Simulation summary

Q: What does GGA-PBEsol give for epsilon-FeSi (P213, no. 198) (-4.5% axial strain along [111] at fixed cross-section) (remark: without LO-TO splitting)?
A: The highest Γ-point phonon frequency is 534 cm^-1.
In experiments on unstrained FeSi (cubic, P213), the highest zone-centre phonon is 466 cm⁻¹ (single crystal, 20 K, infrared reflectivity with Kramers-Kronig analysis).

Q: What does WC give for Sr2Hg4TlIn (R-3m, no. 166)?
A: The average DOS within approximately ±0.2 eV of the Fermi level is 0.482 states/eV per atom.